We ran HSE06+D3 on C12H10Cl2ZnN2O4 (P-1) and found that its calculated bandgap is 3.7 eV. We ran r2SCAN on monoclinic TiS3 (P21/m) (sheared by +5.4% between the [100] and [010] axes) and found that its calculated bandgap is 0.3 eV. Measurements on unstrained TiS3 (P21/m) find a band gap of 1.0 eV. When tetragonal Zn2GeVAs4 (I-42m) is calculated with PBEsol+SOC (remark: not the ground state), the calculated bandgap is 0.0 eV. When orthorhombic IrNiZn6 (Pmm2) is calculated with r2SCAN+rVV10, the calculated bandgap is 0.0 eV. When tetragonal CrPt2Al (P4/mmm) (at the lattice parameters of CrPt2Ga) is calculated with r2SCAN+SOC, the calculated bandgap is 0.0 eV. When tetragonal RuBi4I2 (I4/m) is calculated with HSE06+D3, the calculated bandgap is 1.0 eV. We ran LDA on monoclinic Mg2SnCdS4 (C2/m) (at the lattice parameters of Mg2SnCdSe4) and found that its calculated bandgap is 0.7 eV. We ran SOGGA11 on monoclinic Y4In2O (P21/m) and found that its calculated bandgap is 0.0 eV. We ran HSE06 on KNaZn3O4 (Cm) (+2.25% biaxial strain in the (001) plane) and found that its calculated bandgap is 2.9 eV. When rhombohedral HgAl4As4Se (R3m) is calculated with r2SCAN, the calculated bandgap is 1.5 eV. We ran WC on orthorhombic LiAlSe2 (Fdd2) and found that its calculated bandgap is 3.1 eV. Experiment gives LiAlSe2 (Pna21) a band gap of 3.6 eV (powder, optical band gap). We ran HSE06 on trigonal Mg2SnO4 (P-3m1) and found that its calculated bandgap is 3.6 eV. When monoclinic Pb3SeTe2 (C2/c) is calculated with M06-SX, the calculated bandgap is 1.1 eV. When Hf2FePtSb2 (I-42d) (-2.4% biaxial strain in the (001) plane) is calculated with PBEsol, the calculated bandgap is 1.2 eV. We ran HSE06+D3 on monoclinic C6H10O6 (C2) (at a pressure of 6 GPa) and found that its calculated bandgap is 5.7 eV. When triclinic C10H12P2O4 (P-1) (at a pressure of 0.5 GPa) is calculated with PBEsol+D3(BJ), the calculated bandgap is 3.6 eV. When tetragonal HgSc2Zr (P4/mmm) is calculated with HSE06, the calculated bandgap is 0.0 eV. We ran PBEsol on Zn8Si (I4/mmm) (on the lattice of Cu8Si) and found that its calculated bandgap is 0.0 eV. When monoclinic GaNbO4 (C2/m) (+1.5% [100] uniaxial strain) is calculated with PBEsol, the calculated bandgap is 3.6 eV. When MgZnS2 (Pmc21) (-1.2% uniaxial strain along [010]) is calculated with HSE06, the calculated bandgap is 3.8 eV. We ran r2SCAN on rhombohedral Hf3Mn4Al (R-3m) and found that its calculated bandgap is 0.0 eV. When orthorhombic BaAg2SiO3Se (Cmm2) is calculated with DD-RSH-CAM, the calculated bandgap is 2.1 eV. When monoclinic La4PTe2Se (P2/m) (at the lattice parameters of La4PTe2S) is calculated with BEEF-vdW, the calculated bandgap is 0.0 eV. We ran HSE06 on rhombohedral Sc4CdCu2Zn (R-3m) and found that its calculated bandgap is 0.0 eV. When trigonal Hf3ZrS4Se4 (P-3m1) (at the lattice parameters of Hf3TiS4Se4) is calculated with rev-vdW-DF2, the calculated bandgap is 0.0 eV. When orthorhombic Ni3Au3Ga2 (Pmmm) is calculated with HSE06, the calculated bandgap is 0.0 eV. We ran DD-PBE0 on monoclinic C5H13Cl3N2Zn (P21) (at a pressure of 2 GPa) and found that its calculated bandgap is 8.7 eV. We ran r2SCAN on Pb2PtO2F2 (I4/mmm) and found that its calculated bandgap is 0.0 eV. We ran HSE06 on La3Mn2N3P2 (I4/mmm) and found that its calculated bandgap is 0.0 eV. When VSe (Cmcm) is calculated with AM05, the calculated bandgap is 0.1 eV. We ran SG4 on rhombohedral Cd2Zn3Ga3 (R32) and found that its calculated bandgap is 0.0 eV. When monoclinic ZrPtS4 (P2/m) (+1% [001] uniaxial strain) is calculated with GW (G0W0 from HSE06), the calculated bandgap is 1.8 eV.